DFT results

With DD-RSH-CAM, we obtain for zinc telluride in P3̄m1 a calculated E_gap of 2.0 eV. Measurements on ZnTe (cubic, F-43m) find a band gap of 2.2 eV (298 K).
Calculations on Cu₂IrPt in Fm3̄m with DFT-LDA yield an electronic DOS in a window of about ±0.2 eV centered on the Fermi energy of 1.694 states/eV per atom and a mean Fermi speed of 2.425 10⁵ m/s.
Calculations on TiSiC2 in R3m (at 6 GPa) with DFT (PBEsol) yield a volume per atom of 11 Å³ per atom.
Calculations on BaSrCa2Zn in P4/mmm with rMS-RPBEl yield a volume per atom of 48 Å³ per atom.
With PET-MAD-S 1.6 (machine-learned potential), we obtain for InGa3AsSb3 in Pm an isotropic aggregate VS of 2.240 km/s and an elastic Debye temperature θD of 241.8 K.
Calculations on Sn4Se3Te in R-3m (-0.75% biaxial strain in the (0001) plane) with PET-OMat-S (machine-learned potential) yield a lowest Γ-point phonon frequency excluding acoustic modes (imaginary reported as negative) of -32.71 cm⁻¹.
Calculations on AuIn2 in P4/mmm (on the lattice of PdIn2) with DFT (PBEsol) yield a calculated E_gap of 0.0 eV. Experimentally, unstrained AuIn2 (Fm-3m) has a band gap of 0 eV (a metal, no gap).
With HSE06 hybrid DFT, we obtain for magnesium hexafluorotitanate in Fm3̄m a calculated lowest direct bandgap of 6.844 eV.
With PBEsol+D3, we obtain for magnesium germanium nitride in R3̄m an elastic Debye temperature θD of 835.8 K.
Calculations on Ba₃O₈Sb₂ in R3̄m (under biaxial strain of -1.2% in the (0001) plane) with PET-OMat-S (machine-learned potential) yield a volume per atom of 18 Å³ per atom.
With HSE06 hybrid DFT, we obtain for Mg3Cu2In in P4/mmm an E_form of -0.1 eV/atom.
Calculations on KHClI in Pm (at 4 GPa) with DD-r2SCANH yield a calculated E_gap of 6.0 eV.
With MS1, we obtain for Au₅Ta in C2/m an E_form of 0.0 eV/atom.
Calculations on AuHf₂Nb in P4/mmm with r2SCAN meta-GGA yield a lowest Γ-point phonon frequency excluding acoustic modes (imaginary reported as negative) of 93.45 cm⁻¹.
With HSE06 hybrid DFT, we obtain for AgCl₃Mg in P3̄1m a calculated lowest direct bandgap of 4.693 eV.
With DFT (PBEsol), we obtain for In₃Na₃S₄Se₂ in C2/m a volume per atom of 22 Å³ per atom.
With DFT (PBEsol), we obtain for InGa2AlP4 in P-42m a volume per atom of 21 Å³ per atom.
With CHGNet 0.3.0 (machine-learned potential), we obtain for Fe₂Na₂OSe₂ in I4/mmm a lowest Γ-point phonon frequency excluding acoustic modes (imaginary reported as negative) of 25.24 cm⁻¹.
With HSE06+D3, we obtain for fluorite-type strontium chloride (uniaxial [110] strain of -0.8%) a volume per atom of 28 Å³ per atom. As measured, unstrained SrCl2 (Fm-3m) has a volume of 28.30 Å³/atom (diffraction).
Calculations on gallium sesquisulfide in Imm2 with r2SCAN+D3(BJ) yield a calculated lowest direct bandgap of 2.095 eV. Experimentally, Ga2S3 (Cc) has a band gap of 3.2 eV.
With PET-OMAD-S (machine-learned potential), we obtain for Al₅As₃InSb₃ in P3m1 an elastic stiffness coefficient c44 of 25.69 GPa, a ν_VRH of 0.274, an estimated Vickers hardness (empirical correlation) of 4.394 GPa, a longitudinal acoustic velocity (polycrystalline average) of 4.648 km/s, an isotropic aggregate VS of 2.593 km/s and an elastic Debye temperature θD of 287.0 K.
Calculations on MgAgAs-type ErPtSb with HSE06 hybrid DFT yield a highest spin magnetic moment among all atomic sites of 3.018 μ_B.
With DFT-LDA, we obtain for CdF₄In₂ in I4/mmm (under biaxial strain of +2.4% in the (001) plane) a volume per atom of 16 Å³ per atom.
Calculations on CuHg₂InS₄ in Cm (lattice parameters set to CuHg₂InSe₄ values) with DFT (PBEsol) yield a mean nearest-neighbour (NN) spacing of 2.491 Å and a ⟨d⟩ from the S site to its 4 NNs of 2.582 Å.